Calculations on Ba$_2$NiAuAs$_2$ (P$\bar{6}$m2, no. 187) with PBEsol yield a frequency of the lowest Γ-point optical mode (negative values denote imaginary frequencies) of 53.51 cm⁻¹, a ρ$_{ph}$(300 K) in the ab plane of 19.67 uOhm cm, a λ$_e$-ph of 0.228 and a conduction-electron mean free path at 300 K of 11.90 nm. With r2SCAN, we obtain for columbite-type SnO$_2$ an atomic volume of 12 Å3/atom. In the lab, SnO2 (P42/mnm) shows a volume of 11.92 Å³/atom (diffraction). Calculations on Re3SnS6Se2 (P3m1) with LDA yield an average DOS within approximately ±0.4 eV of the Fermi level of 0.584 states/eV per atom. Calculations on HfRuI$_6$ (P$\bar{3}$1m, no. 162) with HSE06+D3 (remark: without LO-TO splitting) yield a maximum zone-center phonon frequency (no LO-TO splitting) of 208 cm⁻¹.